| formula | space group | system | functional | remark | result | observed |
|---|---|---|---|---|---|---|
| tetragonal CsMgP | P4/nmm | - | LDA (VWN) | - | theoretical minimum direct band gap 1.331 eV | - |
| Al4GaSb5 | I-4 | - | PBEsol | - | directionally averaged hole effective mass (harmonic mean) 0.148 m_0; G_VRH 29.20 GPa; Hill Young's modulus EH 74.12 GPa; elastic constant C11 86.61 GPa; elastic constant C12 33.84 GPa | - |
| Ti4SiC5 | R3m | - | rev-vdW-DF2 | - | E_f 0.1 eV atom⁻¹ | - |
| SnGe2SiS8 | P-4 | on the lattice of SnGe2SiSe8 | PBEsol | - | average nearest-neighbor distance ⟨dNN⟩ 2.226 Å; avg. NN distance at the S site (2 neighbors) 2.279 Å | - |
| C6H4N2O4 | P21/c | - | vdW-DF2 | - | photon energy at which the absorption coefficient reaches 10 μm⁻¹ 2.425 eV; optical reflectivity at a wavelength of 589 nm 17.68 %; index of refraction at 589 nm 2.451; extinction coefficient κ (λ = 589 nm) 0.030; index of refraction at 193 nm 0.875; extinction coefficient κ (λ = 193 nm) 0.360 | - |
| orthorhombic Cu2ZnGaTe4 | Ama2 | - | r2SCAN+SOC | doubtful: it includes the strain energy of another functional's geometry | energy difference ΔE with respect to the I-42m ordered configuration 7.228 meV per atom | - |
| tetragonal Fe2PtNiN | P4/mmm | under 10 GPa pressure | PBEsol | - | magnetic moment per atom 1.2 Bohr magnetons per atom | - |
| tetragonal KSrP | P4/nmm | - | PBEsol | - | extinction coefficient κ (λ = 193 nm) 0.932 | - |
| orthorhombic Mn4FeCo3 | Pmmm | - | PBEsol | - | cell volume per atom 11 Å3/atom | - |
| TiNiO3 | R3c | - | PBEsol | not the ground state | cell volume per atom 10 Å3/atom | TiNiO3 (R-3): volume 10.11 Å³/atom (diffraction) |
| orthorhombic Ca2Zn4AlSi3 | C222 | - | PBEsol | doubtful: the k-mesh, or the interpolation on it, may be too coarse | lattice parameter a 5.720 Å; cell length c 5.647 Å | - |
| hexagonal TaSiSe2 | P63/mmc | - | r2SCAN | - | bulk modulus B0 70 GPa | - |
| Au6AgAl2 | Fmmm | - | AM05 | - | DOS near EF (about ±0.2 eV) 0.258 states/eV per atom | - |
| CrSeBr | C2/m | - | r2SCAN+rVV10 | - | cell volume per atom 23 Å3/atom | - |
| tetragonal U2Cu2In | P4/mbm | - | HSE06 | not the ground state | DOS near EF (about ±0.2 eV) 0.390 states/eV per atom; spin polarization ratio near the Fermi energy 44.33 %; maximum local spin moment 2.543 μB | - |
| Ni7Sb | Fm-3m | - | GAM | - | magnetic moment per atom 0.3 Bohr magnetons per atom | - |
| hexagonal VFeGaC | P63mc | - | PBEsol | - | DOS near EF (about ±0.2 eV) 0.630 states/eV per atom; spin polarization ratio near the Fermi energy -38.29 %; maximum local spin moment 1.376 μB; magnetocrystalline anisotropy per atom (positive favours an easy axis over an easy plane) -0.003 meV per atom; volumetric magnetocrystalline anisotropy Kmc (positive for easy axis, negative for easy plane) -0.050 MJ/m³; orbital moment m_orb of the most strongly magnetic element 0.021 μB | - |
| trigonal Sr6SbP5 | P31m | lattice parameters set to Ca6SbP5 values | r2SCAN+D3(BJ) | - | theoretical E_gap 0.6 eV | - |
| cubic Ti2MnFe | Pm-3m | - | PBEsol | - | E_f -0.4 eV atom⁻¹ | - |
| In3Ga2BSb6 | P3m1 | +2% biaxial strain in the (11-20) plane, other dimensions held | PBEsol | - | theoretical E_gap 0.0 eV | - |
| monoclinic Y3Ga3In2N8 | P2/m | - | PET-OMAD-S+D3(BJ) (machine-learned potential) | - | E_f -0.8 eV atom⁻¹ | - |
| orthorhombic SrSc2S3O | Cmc21 | +1.5% isotropic strain within the (001) plane | PBEsol | - | cell volume per atom 19 Å3/atom | - |
| Sr2AuSbO6 | C2/m | - | MACE-MPA-0 (machine-learned potential) | - | cell volume per atom 15 Å3/atom | - |
| CsAuBr2I | I4/mmm | - | PBEsol | - | cell volume per atom 35 Å3/atom | - |
| Ti5Ga | Cmmm | - | MACE-MPA-0 (machine-learned potential) | - | bulk modulus B0 113 GPa | - |
| orthorhombic Cd3CaO4 | Cmmm | - | HSE06 | - | theoretical minimum direct band gap 1.558 eV | - |
| tetragonal CrNiPd6 | P4/mmm | - | MACE-MPA-0 (machine-learned potential) | not the ground state | elastic constant C44 95.22 GPa; isotropic Poisson ratio (VRH) 0.317; aggregate compressional wave velocity VP 4.784 km/s; speed of sound (shear waves, polycrystal) 2.476 km/s; elastic-constant Debye temperature TD 336.7 K | - |
| orthorhombic TiSSe | I212121 | under uniaxial strain of +2% in the [010] direction | r2SCAN | - | theoretical minimum direct band gap 1.676 eV | - |
| ZnNi3S4 | P-43m | - | WC | - | bulk modulus B0 56 GPa | - |
| trigonal AlPbTe3 | P-31m | - | rMS-RPBEl | - | DOS near EF (about ±0.2 eV) 0.599 states/eV per atom | - |
| trigonal PbGeSeO6 | P312 | under uniaxial strain of -0.75% in the [0001] direction | N12 | - | E_strained − E_unstrained 0.429 meV per atom; σ (uniaxial, tension positive) -0.938 GPa | - |
| Rh2Pd2SbAs | P4mm | +1% uniaxial strain along [110] | PBEsol | - | cell volume per atom 16 Å3/atom | - |